AlBeAsSe (space group R3m); r2SCAN+rVV10; formation energy -0.70 eV per atom
GaS (space group C2/m); HSE06+D3; calculated band gap 2.87 eV; vs measured: GaS (2H beta layered hexagonal, P63/mmc): band gap 2.58 eV (300 K, optical absorption)
Al5GeO2N5 (space group P63mc); r2SCAN; volume 10.1 Å³ per atom
BePa2B10 (space group Cmmm); r2SCAN; density 7.79 g/cm³; energy above competing phases 50 meV/atom; cohesive energy 6.47 eV/atom; states at Fermi level 0.36 per eV per atom
rock-salt ThN (space group Fm-3m); r2SCAN; magnetic moment 0.00 μB per atom
Sr3Sc2Ge3O12 (space group Ia-3d), temperature: 300, mass of: Sr, mass: 40.1; Boltzmann equation in PET-MAD, on a structure that the potential relaxed and DFT didn't, with Sr's mass set to 40.1; mean lattice thermal conductivity at 300 K by the Boltzmann equation in a learned potential, with one element's mass changed 7.80 W/(m K); lattice thermal conductivity in its best direction at 300 K by the Boltzmann equation in a learned potential, with one element's mass changed 7.80 W/(m K); lattice thermal conductivity in its worst direction at 300 K by the Boltzmann equation in a learned potential, with one element's mass changed 7.80 W/(m K); ratio of the best direction's lattice thermal conductivity to the worst's at 300 K by the Boltzmann equation in a learned potential, with one element's mass changed 1.00; mean lattice thermal conductivity with one isotope of each element at 300 K by the Boltzmann equation in a learned potential, with one element's mass changed 7.85 W/(m K); mean width of the phonons, as a share of their frequency, at 300 K by the Boltzmann equation in a learned potential, with one element's mass changed 1.16 %
HfZrO4 (space group P-4m2); r2SCAN (remark: the crystal is unstable); energy given off on taking up solid Si 0.13 eV per Si atom
NiSc (space group Pm-3m); the RPA on the volume (on r2SCAN's orbitals); volume by the RPA 15.79 Å³ per atom; vs measured: volume 15.94 Å³/atom (diffraction)
ZrHfCl8 (space group C2), gap: HSE06, wavelength: 589, thickness: 500; r2SCAN+rVV10 with independent particles and HSE06's gap, at 589 nm; refractive index at 589 nm, if that lies below the direct gap 2.01; birefringence at 589 nm, if that lies below the direct gap 0.066
gamma-Y2Si2O7; HSE06; calculated least direct gap 6.80 eV
β-Bi2O3, (001) face; r2SCAN+rVV10; surface energy 0.58 J/m²
BeZn2S3 (space group P-4m2), bands: hse06, direction: fastest, kelvin: 300, field: 100, length: 50; ensemble Monte Carlo (on r2SCAN's valleys corrected by HSE06); maximum drift velocity of electrons 1.62 10⁷ cm/s; field at which electrons reach 90% of their maximum velocity 100 kV/cm; fall of the electrons' velocity between the field of its maximum and twice that field 18 %; drift velocity of electrons at 100 kV/cm 1.43 10⁷ cm/s; mean energy of electrons at 100 kV/cm 0.112 eV; mean velocity of electrons over their first 50 nm at 100 kV/cm 1.35 10⁷ cm/s
Y5N3F4 (space group R-3m); r2SCAN+D4; formation energy -2.97 eV per atom
Be4HgTeSe3 (space group P3m1), temperature: 300; Boltzmann equation in r2SCAN; mean lattice thermal conductivity at 300 K by the Boltzmann equation in r2SCAN 13.65 W/(m K); mean width of the phonons, as a share of their frequency, in r2SCAN at 300 K 0.7 %; share of the lattice thermal conductivity that is tunnelling between modes at 300 K by the Boltzmann equation in r2SCAN 0.53 %
Ga5CuHf2 (space group P4/mmm); r2SCAN; formation energy -0.42 eV per atom
MoBaO3 (space group P4/mmm); r2SCAN+U; largest atomic moment 1.04 μB; magnetisation 0.00 T; lead of parallel spins over the best other order -134 meV per magnetic atom